DFT results

Q: What does DFT-LDA give for Mg5S3Se2 [I-4m2]?
A: The c33 is 67.93 GPa, the c44 is 25.71 GPa, the polycrystalline Poisson's ratio ν (Hill average) is 0.356, the vL (polycrystal) is 5.535 km s⁻¹, the polycrystalline transverse sound velocity is 2.619 km s⁻¹ and the elastic Debye temperature θD is 305.4 K.

Q: What does PET-MAD-S 1.6+D3(BJ) (machine-learned potential) give for trigonal InGa₄BAs₆ [P3m1, no. 156]?
A: The average volume per atom is 21.8 Å³ per atom.

Q: What does r2SCAN meta-GGA give for TiPtAl [P63/mmc] (+1.2% uniaxial strain along [11-20])?
A: The electronic DOS in a window of about ±0.2 eV centered on the Fermi energy is 0.615 states/eV per atom, the energy difference ΔE with respect to the unstrained lattice is 1.589 meV per atom and the uniaxial tensile stress (negative in compression) is 2.683 GPa.

Task: estimate the PBE0 result for Al2PSb [P3m1] (at 4 GPa).
Answer: calculated minimum direct band gap 1.684 eV

Task: estimate the r2SCAN meta-GGA result for cubic CaF₂ (uniaxial strain ∥ [110]: +0.75%).
Answer: average volume per atom 13.4 Å³ per atom
In experiments on unstrained CaF2 (Fm-3m), the volume is 13.58 Å³/atom (diffraction).

Q: What does r2SCAN meta-GGA give for Ca2CdZn2Te5 [I-4m2]?
A: The enthalpy of formation is -0.95 eV/atom.

Q: What does r2SCAN meta-GGA give for monoclinic Rb₂TeBr₃Cl₃ [Cm, no. 8] (remark: doubtful)?
A: The CBM effective mass is 0.54 mₑ.

Q: What does DFT-LDA give for orthorhombic InAl₂P₃ [Immm, no. 71] (remark: without LO-TO splitting)?
A: The highest phonon wavenumber at q = 0 (without LO–TO splitting) is 330 1/cm.

Task: estimate the HSE06 hybrid DFT result for monoclinic Sc₂AgF₈ [C2/m, no. 12].
Answer: softest optical mode frequency at q = 0 (negative if unstable) 72.65 1/cm

Q: What does HSE06 hybrid DFT give for orthorhombic Fe₄Zn₃GaAl₄ [Imm2, no. 44] (remark: doubtful: it includes the strain energy of another functional's geometry)?
A: The FeGaAl–FeZnAl mixing energy (I4mm endmembers as reference) is 165.1 meV per atom.

Task: estimate the PET-MAD-S 1.6 (machine-learned potential) result for cubic Ba₃MgN [Pm3̄m, no. 221].
Answer: average volume per atom 35.2 Å³ per atom

Task: estimate the HSE06 hybrid DFT result for cubic In₃PtSn₈ [Pm3̄m, no. 221] (remark: without LO-TO splitting).
Answer: highest phonon wavenumber at q = 0 (without LO–TO splitting) 140 1/cm

Task: estimate the r2SCAN meta-GGA result for tetragonal AgAlSnSe₄ [I4̄, no. 82].
Answer: calculated minimum direct band gap 1.582 eV

Q: What does HSE06+D3(BJ) give for monoclinic PtCl₃I [C2/m, no. 12] (remark: doubtful)?
A: The calculated energy band gap is 1.30 eV.

Task: estimate the DFT (PBEsol) result for monoclinic Mg₃VO₄ [P2/c, no. 13].
Answer: average volume per atom 9.3 Å³ per atom

Q: What does DFT (PBEsol) give for KCa2InI6 [R3]?
A: The VRH shear modulus G is 5.64 GPa, the E_VRH is 15.28 GPa, the c11 is 26.37 GPa, the c12 is 16.83 GPa and the c13 is 13.80 GPa.

Task: estimate the r2SCAN meta-GGA result for tetragonal KNa₂PO₄ [I4̄2m, no. 121] (lattice parameters set to KNa₂AsO₄ values).
Answer: average nearest-neighbour interatomic distance 1.923 Å and average distance from the P site to its 4 nearest neighbors 1.555 Å

Task: estimate the DFT (PBEsol) result for hexagonal TiTaAlC [P6₃mc, no. 186].
Answer: electronic DOS in a window of about ±0.2 eV centered on the Fermi energy 0.336 states/eV per atom

Task: estimate the DFT (PBEsol) result for rhombohedral YCd₂SbO₆ [R3, no. 146] (shear strain of +0.75% between the [0001] and [112̄0] directions) (remark: without LO-TO splitting).
Answer: highest phonon wavenumber at q = 0 (without LO–TO splitting) 688 1/cm

Q: What does HSE03+SOC give for rhombohedral Pb₄HgS₃Se₂ [R3m, no. 160]?
A: The calculated minimum direct band gap is 0.925 eV.

Q: What does SOGGA11 give for tetragonal ScBiSe [I4/mmm, no. 139]?
A: The enthalpy of formation is -0.99 eV/atom.

Q: What does HSE06 hybrid DFT give for cubic VMnFeSn [F4̄3m, no. 216] (remark: doubtful)?
A: The calculated energy band gap is 0.90 eV.

Q: What does DFT (PBEsol) give for tetragonal Ba₃Lu₂O₆ [I4/mmm, no. 139]?
A: The elastic Debye temperature θD is 302.5 K.

Task: estimate the MACE-MPA-0 (machine-learned potential) result for cubic NiMnCr₄Se₈ [F4̄3m, no. 216].
Answer: average volume per atom 20.5 Å³ per atom

Task: estimate the HSE06 hybrid DFT result for Ag2ZnSiS4 [Pc] (-3% uniaxial strain along [001], other dimensions held).
Answer: softest optical mode frequency at q = 0 (negative if unstable) 36.13 1/cm

Q: What does r2SCANh give for tetragonal PbTiO₃ (+3% (110) biaxial strain)?
A: The calculated energy band gap is 2.88 eV.

Q: What does DFT-LDA give for ZrPtCoAl [F-43m] (remark: not the ground state; doubtful)?
A: The enthalpy of formation is -0.76 eV/atom.

Q: What does DFT (PBEsol) give for rhombohedral BaCu₂Ni [R3m, no. 160]?
A: The K0 is 65 GPa.

Task: estimate the r2SCAN meta-GGA result for orthorhombic Ni₅Al [Cmmm, no. 65] (remark: without LO-TO splitting).
Answer: highest phonon wavenumber at q = 0 (without LO–TO splitting) 343 1/cm

Q: What does HSE06 hybrid DFT give for tetragonal Sr₂PtAu [P4/mmm, no. 123]?
A: The average volume per atom is 26.6 Å³ per atom.

Q: What does MS-B86bl give for rhombohedral CsScSSe [R3m, no. 160]?
A: The enthalpy of formation is -1.63 eV/atom.

Q: What does r2SCAN meta-GGA give for cubic Zn₆TiO₈ [Fm3̄m, no. 225]?
A: The mass density is 6.091 g/cm³, the average nearest-neighbour interatomic distance is 2.054 Å, the a-axis lattice constant is 8.525 Å and the average distance from the Zn site to its 6 nearest neighbors is 2.135 Å.